| Compound | Space group | System | measured | Method | V/N [Å³/atom] |
|---|---|---|---|---|---|
| Ga₃P₂As | Imm2 | - | - | DFT-PBE | 21.9 |
| Li2InSn | Fm-3m | at 8 GPa | - | AM05 | 16.5 |
| AlAuS₂ | R3m | - | - | PET-OMat-S (machine-learned potential) | 23.8 |
| Sn₂AuNi | P3̄m1 | - | - | DFT-PBE | 20.2 |
| TiTaRu2 | P4/mmm | - | - | PET-OMat-S (machine-learned potential) | 15.3 |
| Au₅Ba | P6/mmm | ε_[11̄00] = +1.5%, uniaxial | unstrained Au5Ba (P6/mmm): volume 21.23 Å³/atom (diffraction) | DFT-r2SCAN | 22.3 |
| ScB₅N₆ | P6̄2m | - | - | PBE+D3(BJ) | 9.4 |
| Ge2Sb2Te5 | Cm | - | - | DFT-r2SCAN | 31.8 |